We ran r2SCAN meta-GGA on Sr$_4$In$_2$Zn$_6$Sn$_3$Ge$_5$ (Fmm2) (+0.75% (001) biaxial strain) and found that its volume per atom is 23.4 Å³/atom.
When ScAl6BN8 (P3m1) is calculated with GGA-PBEsol (remark: without LO-TO splitting), the highest phonon wavenumber at q = 0 (without LO–TO splitting) is 1121 1/cm.
We ran HSE12 on the vanadium niobium chromium nitride VNb$_2$Cr$_2$N$_5$ (Imm2) and found that its calculated E$_g$ is 0.00 eV.
We ran r2SCAN meta-GGA on the titanium palladium germanide TiPdGe (Pnma) (-1% (100) biaxial strain) and found that its volume per atom is 15.3 Å³/atom. When unstrained TiPdGe (P-62m) is measured, the volume is 15.52 Å³/atom (293 K, diffraction).